Simulation summary

Compound  Space group  Case  Theory  Remark  Result  experiment
HfZr2TiO8  No. 21  -  LAK  -  mean electron effective mass 0.99 m_e  -
Ge  No. 229  at 0.5 GPa  MACE-MPA-0 (machine-learned potential)  -  volume 19 Å³/atom  Ge (Fd-3m) at ambient pressure: volume = 22.64 Å³/atom (298 K, diffraction)
AuPd2Sn  No. 40  -  DFT (PBEsol)  -  formation energy -0.4 eV/atom  -
Ru8SiGe3  P-6m2  -  DFT (PBEsol)  -  net magnetic moment 0.2 μB/atom  -
ZnMg2SnO5  No. 156  -  rev-vdW-DF2  -  formation energy -2.0 eV/atom  -
Ga4Te2SeS  -  sheet  PBE0@PBE  doubtful  ionization energy 5.6 eV  -
AlGa2P3O12  No. 5  +1% uniaxial strain along [010]  DFT (PBE)  -  energy relative to the unstrained cell 0.101 meV/atom; uniaxial stress, positive in tension 0.532 GPa  -
CuFePt2F12  No. 2  -2.25% uniaxial strain along [100], other dimensions held  AM05  -  net magnetic moment 0.3 μB/atom  -
GaSe  -  sheet, -2% biaxial strain in its plane  DFT (PBEsol)  -  mean distance to the nearest neighbour 2.433 Å; height between the outermost atoms 4.852 Å; shortest distance from Ga to its first shell of neighbours 2.428 Å; longest distance from Ga to its first shell of neighbours 2.438 Å  -
ordered Ge1.5Si0.5C  No. 156  at 3 GPa  rVV10  -  volume 15 Å³/atom  -
PbGeSSe  No. 6  -  rev-vdW-DF2  -  volume 25 Å³/atom  -
zinc-blende GaP  No. 216  -  PBE0  -  calculated band gap 3.0 eV  band gap = 2.27 eV (zincblende, 300 K, indirect)
B33 ZrNi  Cmcm  -1.6% biaxial strain in the (001) plane  DFT (PBEsol)  -  volume 16 Å³/atom  unstrained ZrNi (Cmcm): volume = 16.65 Å³/atom (diffraction)
CaCd2As2  No. 164  on the lattice of CaCd2P2  PET-MAD-S 1.6 (machine-learned potential)  -  elastic constant C44 32.34 GPa; Poisson's ratio (Hill average) 0.291; longitudinal speed of sound in a polycrystal 4.340 km/s; transverse speed of sound in a polycrystal 2.356 km/s; elastic Debye temperature 277.5 K  -
In3PAsSb  No. 156  -  DFT (PBEsol)  -  lattice constant a 4.347 Å; lattice constant c 21.33 Å; density 5.444 g/cm³; mean distance to the nearest neighbour 2.628 Å; shortest distance from In to its first shell of neighbours 2.547 Å; longest distance from In to its first shell of neighbours 2.823 Å  -
SnSeTe  No. 164  -  WC  -  density of states within about 0.2 eV of the Fermi level 0.468 states/eV per atom  -